Within r2SCAN+rVV10, Bi2Hg3TaF12 in P-1, #2 is found to have a bulk modulus of 28 GPa.

Within Boltzmann equation in r2SCAN, LuCuO2 in R-3m (temperature: 300, grain: 20) is found to have a mean lattice thermal conductivity at 300 K by the Boltzmann equation in r2SCAN of 20.21 W/(m K), a lattice thermal conductivity in its worst direction at 300 K by the Boltzmann equation in r2SCAN of 19.25 W/(m K), a ratio of the best direction's lattice thermal conductivity to the worst's at 300 K by the Boltzmann equation in r2SCAN of 1.15, a mean width of the phonons, as a share of their frequency, at 300 K by the Boltzmann equation in r2SCAN of 1.50 %, a share of the lattice thermal conductivity that is tunnelling between modes at 300 K by the Boltzmann equation in r2SCAN of 0.00 % and a mean lattice thermal conductivity in r2SCAN at 300 K in grains of 20 nm of 4.8 W/(m K).

Within PBEsol, Mg3SiN in Pm-3m, #221 is found to have a magnetic moment of 0.0 μB/atom.

hexagonal La2O3 in P-3m1 was studied in r2SCAN, where its shear modulus equals 43 GPa and its Young's modulus equals 115 GPa.

Within r2SCAN, Li2Ni6RhH9 in Immm, #71 is found to have a density of 6.74 g/cm³, a cohesive energy of 3.33 eV/atom and a states at Fermi level of 0.341 per eV per atom.

Within r2SCAN, Be2NiO3 in P-4m2, #115 is found to have a bulk modulus of 222 GPa.

Within r2SCAN+rVV10, Ba3PdO4 in I4/mmm, #139 is found to have a volume of 18 Å³/atom.

Within r2SCAN, TiTa2O4N2 in P42/mnm, #136 is found to have a density of 8.15 g/cm³, an energy above competing phases of 101 meV/atom and a cohesive energy of 7.08 eV/atom.

normal spinel magnesium orthotitanate was studied in r2SCAN+U, where its highest vibration at Γ, without the longitudinal shift equals 780 cm⁻¹, its share of the strongest infrared line in the strength of all equals 50 %, its strength of the strongest infrared line equals 2895 km/mol per formula unit and its strength per volume of all the infrared lines equals 77.81 km/mol per Å³. As measured, Mg2TiO4 (alloy, Fd-3m) has a highest zone-centre phonon of 728 cm⁻¹ (Raman spectroscopy).

The (101) facet of KAgZn2As2Se6 in I222, #23 was studied in r2SCAN (remark: perhaps lowered by a distortion), where its surface energy equals 0.3 J/m2.

Within r2SCAN, Co3Ge2 in Pnma is found to have a formation energy of 0.0 eV/atom.

Within r2SCAN, Y2AlGe2 in P4/mbm is found to have a magnetic moment of 0.0 μB/atom.